{"compound": "PtCu3", "space_group": "Pm-3m", "system": "(111) surface, 6.5 Å film", "method": "DFT (PBEsol)", "remark": "doubtful: it includes the strain energy of another functional's geometry", "surface energy [J/m²]": 1.7}
{"compound": "rhombohedral GeC", "space_group": "R-3m, rhombohedral", "system": "(11-20)-oriented surface, thickness t = 9.8 Å", "method": "DFT (PBE)", "calculated band gap [eV]": 0.0}
{"compound": "C40 VSi2", "space_group": "P6_422, hexagonal", "system": "(0001)-oriented surface, thickness t = 12.6 Å", "method": "r2SCAN meta-GGA", "remark": "doubtful", "work function [eV]": 4.1, "lab value": "VSi2 (P6222): work function = 3.2 eV (298 K)"}
{"compound": "rhombohedral InCuSe2", "space_group": "R3m, rhombohedral", "method": "DFT (PBE)", "volume [Å³ per atom]": 25, "lab value": "InCuSe2 (I-42d): volume = 24.24 Å³/atom (diffraction)"}
{"compound": "vacancy-ordered double perovskite SnCs2Br6", "space_group": "Fm-3m, cubic", "system": "(111)-oriented surface, thickness t = 12.5 Å", "method": "RPBE", "calculated band gap [eV]": 1.7}
{"compound": "alpha-MgCl2", "system": "free-standing 2D crystal, number of layers: 3", "method": "r2SCAN+D4", "calculated smallest direct gap [eV]": 6.701, "lab value": "bulk MgCl2 (R-3m): band gap = 7.5 eV (estimated from Cl K X-ray emission and absorption spectra)"}
{"compound": "VSSe", "space_group": "P63mc", "system": "sheet, 1 layer", "method": "PBE+D3(BJ)", "remark": "doubtful", "mean distance to the nearest neighbour [Å]": 2.382, "height between the outermost atoms [Å]": 3.060, "lattice constant a [Å]": 3.213}
{"compound": "trigonal GaInAsSb", "space_group": "P3m1, trigonal", "system": "(11-20)-oriented surface, thickness t = 4.4 Å", "method": "DFT (PBE)", "electron affinity [eV]": 3.6}
{"compound": "rhombohedral SnPbSSe", "space_group": "R3m, rhombohedral", "system": "(11-20)-oriented surface, thickness t = 8.5 Å", "method": "DFT (PBE)", "ionization potential [eV]": 4.5}
{"compound": "CoNiGeSi3", "space_group": "R3m", "system": "(11-20) surface, 5.8 Å film", "method": "DFT-LDA", "work function [eV]": 4.9}
{"compound": "tetragonal TiCu2Co", "space_group": "P4mm, tetragonal", "system": "(110)-oriented surface, thickness t = 8.6 Å", "method": "DFT (PBEsol)", "density of states within about 0.2 eV of the Fermi level [states/eV per atom]": 0.512}
{"compound": "rhombohedral Pd3Pb2As", "space_group": "R-3m, rhombohedral", "system": "neutral Pb antisite on the Pd site, 24-site supercell", "method": "DFT (PBE)", "density of states within about 0.4 eV of the Fermi level [states/eV per atom]": 0.409}
{"compound": "Ba", "space_group": "Im-3m", "system": "neutral C interstitial, 32-atom cell", "method": "optB88-vdW", "density of states within about 0.4 eV of the Fermi level [states/eV per atom]": 1.463}
{"compound": "rhombohedral MgCaLi4Si2", "space_group": "R3m, rhombohedral", "method": "PET-OMat-S (machine-learned potential)", "remark": "without LO-TO splitting", "top optical phonon [cm⁻¹]": 409}
{"compound": "monoclinic GaIn4Sb2As3", "space_group": "Cm, monoclinic", "method": "DFT (PBEsol)", "mean distance from Sb to its 4 nearest neighbours [Å]": 2.764, "mean distance from As to its 4 nearest neighbours [Å]": 2.622}
{"compound": "orthorhombic CoRh", "space_group": "Amm2, orthorhombic", "method": "MACE-MPA-0 (machine-learned potential)", "remark": "without LO-TO splitting", "top optical phonon [cm⁻¹]": 224}
{"compound": "bcc Fe", "space_group": "Im-3m, cubic", "system": "(110)-oriented surface, thickness t = 5.9 Å", "method": "DFT (PBEsol)", "work function [eV]": 5.0, "lab value": "work function = 5 eV (single crystal, (110) face, clean surface)"}
{"compound": "Al5GaSb6", "space_group": "Cm", "system": "(010) surface, 19.8 Å film", "method": "DFT (PBE)", "mean distance to the nearest neighbour [Å]": 2.688, "distance between the film's outermost nuclei [Å]": 18.18, "shortest distance between two atoms [Å]": 2.665}
{"compound": "orthorhombic Hf2MgO5", "space_group": "Cmcm, orthorhombic", "method": "DFT (PBEsol)", "energy of formation [eV per atom]": -3.4}
{"compound": "geikielite (MgTiO3)", "space_group": "R-3", "method": "DFT (PBE)", "mean electronic relative permittivity": 4.701, "long-wavelength refractive index (mean over directions)": 2.168, "birefringence (extraordinary less ordinary index)": -0.305, "lab value": "refractive index = 2.19 (geikielite (hexagonal), mean index)"}
{"compound": "rhombohedral InS", "space_group": "R3m, rhombohedral", "system": "free-standing 2D crystal, number of layers: 4", "method": "PBE+D3(BJ)", "mean distance to the nearest neighbour [Å]": 2.531, "height between the outermost atoms [Å]": 29.26, "mean spacing of the layers [Å]": 8.027}
{"compound": "trigonal Ga2InP3", "space_group": "P3m1, trigonal", "method": "HSE06@PBE", "calculated band gap [eV]": 1.8}
{"compound": "rhombohedral ordered Mg0.5Cd0.5S", "space_group": "R3m, rhombohedral", "system": "(11-20)-oriented surface, thickness t = 8.1 Å", "method": "r2SCAN meta-GGA", "mean distance to the nearest neighbour [Å]": 2.418, "distance between the film's outermost nuclei [Å]": 6.613, "shortest distance between two atoms [Å]": 2.368}
{"compound": "monoclinic Si2GeS6", "space_group": "C2, monoclinic", "method": "PBE0", "calculated band gap [eV]": 3.7}